compound; space group; system; method; remark; result; experiment
ZnSc2S4 thiospinel; -; -; PBE+D3; -; unit-cell parameter a 10.412 Å; a = 10.483 Å (spinel)
magnetoplumbite-type BaM; -; -; HSE06+D3; D3 may have made this false; computed minimum vertical gap between the valence and conduction bands 3.09 eV; -
LuFe2O4; R-3m, no. 166; -; r2SCAN+rVV10; -; formation energy from the elements -2.40 eV/atom; -
orthorhombic lead hafnium oxide; Pbam, no. 55; -; r2SCAN+rVV10; -; "polycrystalline shear modulus G 81.3 GPa; effective isotropic Young modulus Y 205 GPa; isotropic transverse contraction ratio 0.262; C11 217 GPa; C12 98.1 GPa; C13 68.6 GPa"; -
CsBa2SnS4Cl; P21/c, no. 14; -; AM05; -; volume per atom 31.0 Å³/atom; volume = 30.44 Å³/atom (153 K, diffraction)
corundum-type vanadium trioxide; -; -; PBE; -; formation energy from the elements -2.27 eV/atom; formation enthalpy = -1218.8 kJ/mol, or -2.5264 eV/atom (hexagonal, 298 K)
MgO (magnesium monoxide); -; -; PBE; -; "polycrystalline shear modulus G 117 GPa; effective isotropic Young modulus Y 279 GPa; isotropic transverse contraction ratio 0.189; C11 268 GPa; C12 90.2 GPa; C13 90.2 GPa"; shear modulus = 130.8 GPa, Young's modulus = 320 GPa (cubic), Poisson's ratio = 0.18 (298 K), C11 = 297 GPa (rocksalt, quoted experiment), C12 = 95.36 GPa (single crystal, 298 K)
VMoO5 (vanadyl molybdate); P4/n, no. 85; structure optimized with r2SCAN+rVV10+U; G0W0 from HSE06; -; computed minimum vertical gap between the valence and conduction bands 3.63 eV; optical gap = 0.9 eV (direct allowed plot, lower of two edges, photoacoustic spectroscopy)
skutterudite cobalt triantimonide; -; -; r2SCANh; -; "polycrystalline shear modulus G 70.0 GPa; effective isotropic Young modulus Y 168 GPa; isotropic transverse contraction ratio 0.203; C11 209 GPa; C12 37.5 GPa; C13 37.5 GPa"; shear modulus = 61 GPa (skutterudite, 298 K, 99% dense), Young's modulus = 136 GPa (skutterudite, 298 K, 99% dense), Poisson's ratio = 0.22
NaMgF3; Pnma; -; revPBE+D3; -; volume per atom 11.6 Å³/atom; volume = 11.31 Å³/atom (diffraction)
NaCeP2Se6; P21/c, no. 14; lattice parameters and atomic positions from r2SCAN+rVV10; LC-ωPBE; -; computed band gap 7.77 eV; -
wurtzite GaN; P63mc; -; HSE06+D3; -; "C33 414 GPa; C44 100 GPa; C66 117 GPa"; C33 = 390 GPa (wurtzite, 298 K), C44 = 101 GPa (wurtzite), C66 = 123 GPa (give or take 10)